Computed values

* orthorhombic LaGe (space group Cmcm): r²SCAN K<sub>0</sub> 67 GPa
* hexagonal Sr<sub>4</sub>Ag<sub>3</sub>As<sub>4</sub> (space group P6<sub>3</sub>/mmc): r²SCAN magnetic moment 0.00 μ_B/atom
* orthorhombic Fe<sub>2</sub>AlB<sub>2</sub> (space group Pbam): r2SCAN, with faces that a learned potential relaxed and DFT didn't E<sub>f</sub> (5 nm NP, from slabs relaxed by MLIP, not DFT) -0.152 eV atom⁻¹
* AgMgInSe3 (space group Cm): r2SCAN+rVV10 K<sub>0</sub> 52 GPa
* orthorhombic Nd<sub>2</sub>NiGe<sub>3</sub> (space group Imm2): r²SCAN crystallographic density D<sub>x</sub> 7.41 g/cc, signed distance to the hull of all other phases (positive above) 49 meV/atom, DOS at E<sub>F</sub> 0.48 per eV per atom
* P3N3F6 (space group Pnma): r²SCAN clamped-ion permittivity ε<sub>∞</sub> computed with the r2SCAN functional 2.14
* (110) monoclinic CaGa<sub>2</sub>O<sub>4</sub> surface: r²SCAN surface energy σ 1.18 J m⁻²
* trigonal Ni<sub>5</sub>Sb<sub>4</sub>O<sub>15</sub> (space group P-3): HSE06 magnetic moment 0.00 μ_B/atom
* Li3B2N2 (space group Immm), (101) surface: r2SCAN+rVV10 vacuum work function 2.74 eV
* GaSi2O4(AsO4) (space group P32): r2SCAN+rVV10 elastic shear modulus 30 GPa, elastic modulus 74 GPa
* rhombohedral YOsIr (space group R-3m): r²SCAN (remark: the magnetic order is undecided) magnetic moment 0.04 μ_B/atom
* CsMoTcO7 (space group Pmn21): r2SCAN+U+rVV10 theoretical E<sub>g</sub>^dir 2.95 eV
* Ta3Sb5O16 (space group P-1): G₀W₀@r2SCAN (with r2SCAN's spin-orbit coupling added) smallest direct bandgap in single-shot GW (G₀W₀) with spin–orbit effects 4.02 eV, theoretical energy difference between the lowest direct and fundamental quasiparticle gaps (G₀W₀ including spin–orbit coupling) 0.00 eV
* triclinic ordered Hg<sub>0.3125</sub>Cd<sub>0.6875</sub>P<sub>2</sub> (space group P1): r2SCAN+rVV10 E<sub>f</sub> -0.11 eV atom⁻¹
* marcasite-type RuSb2 (space group Pnnm): r2SCAN+rVV10 atomic volume 21.3 Å³ per atom [experimental value: volume 21.05 Å³/atom (diffraction)]
* (201) orthorhombic Ba<sub>2</sub>PdH<sub>4</sub> surface (space group Pnma): r2SCAN+rVV10 surface energy σ 0.61 J m⁻²
* orthorhombic PdGeO<sub>3</sub> (space group Pnma): HSE06 theoretical E<sub>g</sub>^dir 2.48 eV
* trigonal HfNbC (space group P3m1): r²SCAN E<sub>f</sub> -0.64 eV atom⁻¹
* La2UO6 (space group P212121): r²SCAN theoretical bandgap energy 2.46 eV
* β-NbPd3 (space group Pmmn), (010) surface: r²SCAN vacuum work function 4.77 eV
* CuAcO3 (space group #221), ion: O, by: vacancy, directions: 3: a search for hops corrected in HSE06 (with a learned potential, which alone relaxed some or all structures) E<sub>m</sub>(V_O) for 3D percolation (HSE06) 0.86 eV
* rhombohedral LiY<sub>2</sub>CuSe<sub>4</sub> (space group R3m): r²SCAN E<sub>b</sub> (hydrogenic acceptor) 110.2 meV, hydrogenic acceptor radius 4.1 angstrom, hydrogenic donor binding energy 57.7 meV, hydrogenic donor radius 7.7 angstrom, static relative permittivity ε<sub>r</sub> screening a point charge 16.0
* Mn5Ge3 (space group P63/mcm): r²SCAN smallest unscreened plasma frequency for any polarisation direction 2.71 eV, max. eigenvalue of the ω<sub>p</sub> tensor 3.44 eV, intraband plasma frequency for a-axis polarisation 2.71 eV, b-axis plasma frequency 2.71 eV, c-axis plasma frequency 3.44 eV, v<sub>F</sub> (rms) 3.32 10⁵ m/s
* monoclinic HfTi<sub>2</sub>O<sub>6</sub> (space group C2/m): HSE06 theoretical bandgap energy 4.04 eV